As measured, AgI (phase not stated) has an electronic permittivity of 4.9. We ran r2SCAN on AgI (P6_3/mmc) and found that its electronic permittivity is 6.72.

When BaHSBr (R3m) is calculated with r2SCAN, the electronic permittivity is 3.08.

We ran r2SCAN on Nd3AgSiS7 (P63) and found that its electronic permittivity is 6.83.

When Cs2TlBiF6 (Fm-3m) is calculated with HSE06, the electronic permittivity is 2.57, the lowest optical vibration is -72 cm⁻¹ and the top vibration frequency is 451 cm⁻¹.

When NbO2(ClO2) (Pc) is calculated with r2SCAN, the electronic permittivity is 4.26.

We ran r2SCAN on Sc3IF8 (Amm2) and found that its electronic permittivity is 2.45, its lowest optical vibration is 36 cm⁻¹, its highest vibration at Γ, with the longitudinal shift is 619 cm⁻¹, its largest principal refractive index is 1.64 and its largest principal Born charge of Sc is 4.55 e.

We ran r2SCAN on Ca2AlVO6 (R-3) and found that its electronic permittivity is 5.66, its lowest optical vibration at Γ is 16 cm⁻¹, its highest vibration at Γ, with the longitudinal shift is 842 cm⁻¹ and its mean frequency of the polar vibrations is 179 cm⁻¹.

When Li4ZnAs2 (R3m) is calculated with r2SCAN, the electronic permittivity is 9.49.

When NbCO4 (Cmm2) is calculated with r2SCAN, the electronic permittivity is 3.73.

We ran r2SCAN on TlI3 (C2/m) and found that its electronic permittivity is 8.63, its lowest optical vibration at Γ is 19 cm⁻¹, its highest vibration at Γ, with the longitudinal shift is 153 cm⁻¹ and its birefringence within the layers is 2.222.

When NbMoO5(OH) (Pc) is calculated with r2SCAN, the electronic permittivity is 4.91, the lowest optical vibration at Γ is 73 cm⁻¹ and the highest vibration at Γ, with the longitudinal shift is 3594 cm⁻¹.

When KScS2 (R-3m) is calculated with r2SCAN, the electronic permittivity is 5.11, the lowest optical vibration at Γ is 118 cm⁻¹, the highest vibration at Γ, with the longitudinal shift is 375 cm⁻¹, the lowest polar vibration is 182 cm⁻¹ and the static birefringence is 1.29.

We ran HSE06 on NaScTi2O6 (Pmn21) and found that its electronic permittivity is 5.14, its lowest optical vibration at Γ is 91 cm⁻¹ and its highest vibration at Γ, with the longitudinal shift is 844 cm⁻¹.

When HoGaO3 (P63cm) is calculated with r2SCAN, the electronic permittivity is 3.91, the lowest optical vibration at Γ is 79 cm⁻¹, the highest vibration at Γ, with the longitudinal shift is 725 cm⁻¹ and the mean frequency of the polar vibrations is 305 cm⁻¹.

We ran r2SCAN on Pb4MgIn2O8 (P-1) and found that its electronic permittivity is 7.28, its lowest optical vibration at Γ is 51 cm⁻¹ and its highest vibration at Γ, with the longitudinal shift is 613 cm⁻¹.

We ran r2SCAN on K2AgBi (Cmcm) and found that its electronic permittivity is 7.53.

Measurements on GeO2 (P42/mnm) find an electronic permittivity of 4.4 (along c). When alpha-cristobalite GeO2 (P4_12_12) is calculated with r2SCAN, the electronic permittivity is 2.78, the lowest optical vibration is 72 cm⁻¹, the highest vibration at Γ, with the longitudinal shift is 964 cm⁻¹ and the width of negative permittivity between 770 and 1250 cm⁻¹ is 79 cm⁻¹.

When K2O2 (Cmce) is calculated with HSE06, the electronic permittivity is 2.31, the lowest optical vibration at Γ is 86 cm⁻¹ and the highest vibration at Γ, with the longitudinal shift is 894 cm⁻¹.

When KNaB10C2 (I4mm) is calculated with r2SCAN, the electronic permittivity is 5.61, the lowest optical vibration at Γ is 134 cm⁻¹ and the highest vibration at Γ, with the longitudinal shift is 1316 cm⁻¹.

We ran r2SCAN on TlSr2AsTe4 (Cm) and found that its electronic permittivity is 10.73.

We ran r2SCAN on Pb3I2Cl4 (P-3m1) and found that its electronic permittivity is 4.70.

We ran r2SCAN on LiSrP (P63/mmc) and found that its electronic permittivity is 6.98.

When Ca2PdTe (R-3m) is calculated with r2SCAN, the electronic permittivity is 12.75.

We ran r2SCAN on Sr3O2(O2) (Cm) and found that its electronic permittivity is 3.40, its lowest optical vibration at Γ is 59 cm⁻¹, its highest vibration at Γ, with the longitudinal shift is 981 cm⁻¹, its lowest polar vibration is 59 cm⁻¹ and its static birefringence is 2.02.

We ran r2SCAN on LaCuZnAsP (P3m1) and found that its electronic permittivity is 16.07, its lowest optical vibration at Γ is 65 cm⁻¹ and its highest vibration at Γ, with the longitudinal shift is 329 cm⁻¹.

When HfNCl (Pmmn) is calculated with r2SCAN, the electronic permittivity is 4.66.

We ran r2SCAN on Sr2YVO6 (P2_1/c) and found that its electronic permittivity is 5.20, its lowest optical vibration at Γ is 67 cm⁻¹, its highest vibration at Γ, with the longitudinal shift is 780 cm⁻¹ and its mean frequency of the polar vibrations is 130 cm⁻¹.

We ran r2SCAN on RbB2F7 (Cm) and found that its electronic permittivity is 1.81.

We ran r2SCAN on BiBr (C2/m) and found that its electronic permittivity is 8.47.

We ran r2SCAN on BiTeCl (Pnma) and found that its electronic permittivity is 10.19.

When CsNaO2 (P63/mmc) is calculated with r2SCAN, the electronic permittivity is 2.90, the lowest optical vibration is 38 cm⁻¹, the highest vibration at Γ, with the longitudinal shift is 817 cm⁻¹ and the frequency of Na in step with its own copies is 204 cm⁻¹.

As measured, NaN3 (R-3m) has an electronic permittivity of 2.2. When beta-NaN3 is calculated with r2SCAN, the electronic permittivity is 2.29.